{"compound": "(102)-oriented tetragonal Al2SiTe surface", "space_group": "I-42d, No. 122", "method": "r2SCAN+rVV10", "E_surf [J m⁻²]": 0.88}
{"compound": "CuV5O12", "space_group": "C2/m", "method": "r2SCAN+U", "calculated EP at the smallest direct gap [eV]": 0.06, "calculated absorption onset offset E_onset − Eg [eV]": 0.16, "birefringence (λ = 589 nm)": 1.072, "refractive index at 589 nm": 3.30}
{"compound": "β-As2Te3", "space_group": "R-3m", "method": "HSE06+D3", "magnetization M [Bohr magnetons per atom]": 0.00}
{"compound": "Mg2SnGeN4", "space_group": "I-42m", "method": "r2SCAN", "theoretical density [g/cm^3]": 4.83, "energy relative to competing phases [meV/atom]": 54, "cohesive energy of the solid [eV per atom]": 4.28}
{"compound": "gamma-trigermanium tetranitride", "method": "r2SCAN", "formation energy from the elements [eV per atom]": -0.06, "experimental value": "Ge3N4 (phase not stated): formation enthalpy = -67 kJ/mol (298 K)"}
{"compound": "rhombohedral GaGeSe", "space_group": "R-3m, No. 166", "method": "r2SCAN+rVV10", "LTC in the direction of easiest heat flow at 300 K from the phonon Boltzmann equation at the r2SCAN level [W m⁻¹ K⁻¹]": 19.70}
{"compound": "triclinic CuV2O6 (copper(II) metavanadate)", "space_group": "P-1, No. 2", "method": "PBEsol", "largest atomic magnetic moment [μB]": 0.55, "saturation magnetisation μ_0M_s [T]": 0.00, "energy by which FM order is favored over the best competing order [meV per magnetic atom]": -1, "experimental value": "ordered moment = 0.72 μB (for Cu, assuming one of two possible magnetic structures, extrapolated to 0 K, by neutron diffraction, on a powder)"}
{"compound": "(010)-oriented orthorhombic Hg2LaTe surface", "space_group": "Cmcm, No. 63", "method": "r2SCAN+rVV10", "work function Φ [eV]": 3.16}
{"compound": "monoclinic AsCo2Ge", "space_group": "P21/c, No. 14", "method": "PBEsol", "atomic volume [Å³/atom]": 12.7}
{"compound": "tetragonal BaFPZn", "space_group": "P4/nmm, No. 129", "method": "r2SCAN", "LTC in the direction of easiest heat flow at 300 K from the phonon Boltzmann equation at the r2SCAN level [W m⁻¹ K⁻¹]": 5.31, "relative increase in r²SCAN κ_lat at T = 300 K on removing phonon-isotope scattering [%]": 1.16}
{"compound": "orthorhombic HfN4Ti2", "space_group": "Cmcm, No. 63", "method": "r2SCAN", "cutoff MFP giving half of the total lattice thermal conductivity at 300 K by the BTE with the r2SCAN meta-GGA [nm]": 9.1, "proportion of heat-carrying phonon scattering due to four-phonon interactions in an r2SCAN BTE calculation at 300 K [%]": 18.7, "relative increase in r²SCAN κ_lat at T = 300 K on removing phonon-isotope scattering [%]": 0.5}
{"compound": "Zr5CSb3", "space_group": "P63/mcm", "method": "the Boltzmann equation for a metal (on r2SCAN's electron-phonon coupling, with PBEsol's spin-orbit correction)", "r2SCAN electron mean free path at 300 K, including any spin-orbit correction [nm]": 1.9, "ρph(300 K) [μΩ cm]": 183.37, "300 K resistivity of 8-nm-wide square nanowires from r2SCAN, corrected for spin-orbit interaction where applicable [μΩ cm]": 126.8, "Drude relaxation time at 300 K (r2SCAN, with any spin-orbit correction) [fs]": 6.4, "resistivity anisotropy ρ_max/ρ_min (r2SCAN, with any spin-orbit correction)": 2.42, "phonon-limited resistivity at 300 K along the most conductive direction (r2SCAN, with any spin-orbit correction) [μΩ cm]": 111.60}
{"compound": "(001)-oriented monoclinic Se4Sn3Sr surface", "space_group": "Pm, No. 6", "method": "r2SCAN", "remark": "may be polar", "E_surf [J m⁻²]": 0.23}
{"compound": "tetragonal Sc2Sr", "space_group": "I4/mmm, No. 139", "method": "r2SCAN, from the Fermi surface", "⟨ωp⟩ [eV]": 2.55}
{"compound": "orthorhombic AsNd4Te3", "space_group": "Cmmm, No. 65", "system": "wavelength: 800, thickness: 10", "method": "PBEsol", "CIELAB yellow-blue coordinate b*": -7, "C* value in CIELAB colour space": 8, "α_sol (flat surface) [%]": 56, "luminous transmittance in daylight (10 nm film) [%]": 58, "spectral width of the hyperbolic region [eV]": 0.00, "reflectance contrast between polarisations at 800 nm [points]": 12}
{"compound": "trigonal ordered Mg0.2Zn0.8O", "space_group": "P3m1, No. 156", "method": "an optimally tuned hybrid (PBE-based)", "tuned percentage of short-range HF exchange [%]": 36.7, "second central moment of the Wannier function used in the tuning procedure [Å²]": 0.88}
{"compound": "Cu2CdSnTe2Se2", "space_group": "Fmm2", "method": "HSEsol", "formation energy from the elements [eV per atom]": -0.39}
{"compound": "ψ-Au3In2", "method": "r2SCAN", "theoretical density [g/cm^3]": 12.85, "energy relative to competing phases [meV/atom]": 7, "cohesive energy of the solid [eV per atom]": 3.23, "D(EF) [per eV per atom]": 0.26}
{"compound": "Cu2ZnSiSe2S2", "space_group": "P1", "system": "temperature: 600, bands: hse06, carriers: holes, doping: 19", "method": "AMSET without the carriers' screening of phonons (r2SCAN's bands fitted to HSE06's, with spin-orbit coupling)", "S (AMSET, p = 10¹⁹ cm⁻³, T = 600 K) [μV K⁻¹]": 462, "(S²σ)_max for hole doping (AMSET, T = 600 K) [μW/(cm K²)]": 15.4, "AMSET best-axis power factor S²σ at optimal hole doping at 600 K [μW/(cm K²)]": 19.2, "p-type power factor anisotropy at 600 K (AMSET, best-axis peak over worst-axis value at the same doping)": 1.4, "peak p-type ZT at 600 K with an assumed lattice thermal conductivity": 0.57}
{"compound": "tetragonal Cr2GeO6", "space_group": "P42/mnm, No. 136", "method": "r2SCAN+U", "magnetization M [Bohr magnetons per atom]": 0.44}
{"compound": "Li2SiSe3", "space_group": "Cc", "method": "r2SCAN+rVV10", "shear modulus [GPa]": 14, "Young's modulus E [GPa]": 37}
{"compound": "(221)-oriented A15 PtTi3 surface", "method": "r2SCAN", "E_surf [J m⁻²]": 2.27}
{"compound": "D03 Fe3Ga", "space_group": "Fm-3m", "method": "r2SCAN", "ratio of the two largest principal plasma energies (smaller/larger)": 1, "α_sol (flat surface) [%]": 38, "luminous transmittance in daylight (200 nm film) [%]": 0.00, "−ε1/ε2 at 555 nm": 0.34, "spectral reflectance at 555 nm [%]": 58, "reflectance contrast between polarisations at 555 nm [points]": 0}
{"compound": "Li2Tl", "space_group": "Cmcm", "method": "Ziman's formula (on r2SCAN's electron-phonon coupling, with PBEsol's spin-orbit correction)", "(1/ρ)(dρ/dT) of the phonon-limited resistivity at 300 K in r2SCAN with any SOC correction [% per K]": 0.359}